crystal; space group; case; theory; remark; theoretical VBM–CBM gap [eV]; observed
AuBSe2; P3m1; -4.5% biaxial strain in the (0001) plane, other dimensions held; rSCAN; -; 0.00; -
rhombohedral MgCuSe2; R3m, rhombohedral; -2% [0001] uniaxial strain; r²SCAN; -; 0.00; -
monoclinic PtZrS4; P2/m, monoclinic; -3% (100) biaxial strain; GW (G0W0@PBE); doubtful: the step to a band edge, which was taken from another method's bands, may not hold here; 1.11; -
tungsten(IV) selenide (WSe2); -; isolated sheet, in the unit cell of WS2; rev-vdW-DF2; -; 1.41; -
ZnO; P63/mmc; -; GW (G0W0@PBE); -; 1.75; ZnO (P63mc): band gap = 3.37 eV (powder, 10 K, photoluminescence)
rhombohedral scandium orthoaluminate (ScAlO3); R32, rhombohedral; -; r²SCAN; -; 5.11; -
trigonal MoWS3Se; P3m1, trigonal; +1% (0001) biaxial strain; HSE06@PBE; -; 1.19; -
monoclinic MoNb3S8; Cm, monoclinic; +2.4% (100) biaxial strain; r²SCAN; -; 0.00; -
HfTiZr2O8; I-42m; -; HSE03; -; 4.82; -
cubic nickel(II) chromite (NiCr2O4); Fd-3m, cubic; -2.25% [001] uniaxial strain; BLYP; -; 0.00; unstrained NiCr2O4 (spinel, Fd-3m): optical gap = 1.8 eV (ceramic, 298 K, direct-transition plot, UV-Vis absorption)
WZ indium monophosphide; -; -; PBE+D3(BJ); -; 0.71; InP (P63mc): band gap = 1.42 eV (nanostructure, 300 K, photoluminescence)
zinc-blende cadmium(II) selenide; F-43m, cubic; in the unit cell of HgSe; PBE+U; -; 0.40; unstrained CdSe (zincblende, F-43m): band gap = 1.7 eV (300 K)
InAl2As3; C222; +1.6% uniaxial strain along [010], other dimensions held; HSE06@PBE; -; 1.67; -
trigonal SnTiS3Se; P3m1, trigonal; +2.4% (0001) biaxial strain; PBE+D3(BJ); doubtful: the gap is so narrow that the bands may be crossed or inverted; 0.13; -
tetragonal MoReO6; P4mm, tetragonal; -; PBE; -; 0.00; -
Pb3Cd2Se5; C2/m; -; WC; -; 0.48; -
monoclinic TaLi5Se5; C2/m, monoclinic; -; PBE; -; 0.50; -
cubic Al3Ag; Pm-3m, cubic; -; optB88-vdW; -; 0.00; -
Ga2AlP3; I-4m2; -; GW (G0W0@PBEsol); -; 2.17; -
PbCl2; Fm-3m; -3% uniaxial strain along [110]; GW (G0W0@PBEsol); -; 4.44; PbCl2 (Pnma): band gap = 4.86 eV (probably a direct gap, at an unstated temperature, from optical spectra, on microcrystals embedded in NaCl)
tetragonal ordered Mg0.5Zn0.5Te; P-4m2, tetragonal; -; HSE06@PBE; -; 2.25; -
rhombohedral AlScCO; R3m, rhombohedral; at a pressure of 20 GPa; rev-vdW-DF2; -; 0.00; -
1T-zirconium(IV) selenide; -; in the unit cell of SnSe2; HSE06; -; 0.83; unstrained ZrSe2 (P-3m1): optical gap = 1.2 eV (nominal composition, actually Se-deficient, optical measurements)
monoclinic InScSiGeO7; C2, monoclinic; C2-ordered, unlike-pair fraction 100%; r²SCAN0; -; 6.29; -
orthorhombic GaTiSb; Fdd2, orthorhombic; sheared by +0.75% between the [001] and [010] axes; LDA; -; 0.00; -
tetragonal Ti2PbCaO6; P4mm, tetragonal; -; PBE; -; 1.79; -
tetragonal Cd2Y2KCsN4; I-42m, tetragonal; -; r²SCAN+rVV10; -; 0.46; -
trigonal GaInPAs; P3m1, trigonal; uniaxial ε_[0001] = -3%, ε⊥ = 0; GW (G0W0@PBE); -; 0.67; -
monoclinic Ni7PdGe7Si; Pm, monoclinic; +1.6% (001) biaxial strain; MS2; -; 0.00; -
tetragonal Nb4N5; I4/m, tetragonal; -; PBEsol; -; 0.00; -
trigonal GaInSbCl; P3m1, trigonal; at a pressure of 1 GPa; vdW-DF-C09; -; 0.00; -
rock-salt lithium bromide; Fm-3m, cubic; sheared by +1.8% between the [001] and [110] axes; PBEsol; -; 4.92; unstrained LiBr (Fm-3m): band gap = 7.9 eV